Calculated properties

Calculations on AgCo4Ni3 (space group No. 115) with MACE-MPA-0 (machine-learned potential) yield a lowest optical phonon at the zone centre (negative if imaginary) of 110.2 cm⁻¹.

Calculations on Co8Cu4SiSn3 (space group No. 166) (at 8 gigapascals) with vdW-DF2 (remark: doubtful: the average over energy may be far from the value at the Fermi level itself, and can even change the other way) yield a density of states within about 0.4 eV of the Fermi level of 0.929 states/eV per atom.

With evGW0@r2SCAN, we obtain for ScGaB2O6 (space group R-3) a theoretical smallest direct gap of 8.309 eV.

In experiments on unstrained Pd3Ta (I4/mmm), the volume is 15.01 Å³/atom (diffraction). With EAM (force field), we obtain for D022 Pd3Ta (+1% biaxial strain parallel to (110)) a volume of 15.9 Å³ per atom.

With r2SCAN, we obtain for FeIrZr2 (space group No. 123) (↑↑↓) (remark: doubtful) an energy relative to the parallel start of 57.56 meV per Fe atom.

With optPBE-vdW, we obtain for CdO3V (space group No. 140) a formation energy of -2.00 eV per atom.

With HSE06, we obtain for FGeSr (space group No. 166) an elastic Debye temperature of 337.3 K.

With HSE06, we obtain for Li3AsO4 (space group P-43n) a volume of 10.2 Å³ per atom.

Calculations on Cs4N8TaV3 (space group No. 115) (in the Cs4TaNb3N8 lattice) with OFR2 yield a mean electron effective mass of 0.29 electron masses.

Calculations on AlCl6La (space group No. 5) with HSE06+D3 yield a volume of 29.2 Å³ per atom.

With MS-B86bl, we obtain for Al4CuMn3 (space group No. 47) ((001) biaxial strain, ε∥ = +2.4%, ε⊥ = 0) a net magnetic moment of 0.94 μB per atom.

Calculations on Ba5MgTe5S (space group Cm) with r2SCANh yield a theoretical band gap of 2.41 eV.

Calculations on Cu2MgY2 (space group No. 127) with r2SCAN-L yield a density of states within about 0.2 eV of the Fermi level of 1.049 states/eV per atom.

With r2SCAN+D3(BJ), we obtain for C4H3OsO4P (space group No. 9) a volume of 14.2 Å³ per atom.

Calculations on LaMg2Sb3Zn (space group No. 194) with HSE06 yield a formation energy of -0.70 eV per atom.

Calculations on Hf2Se6Sn (space group No. 12) (shear strain of +1.8% between the [010] and [100] directions) with B3PW91 yield a theoretical smallest direct gap of 1.779 eV.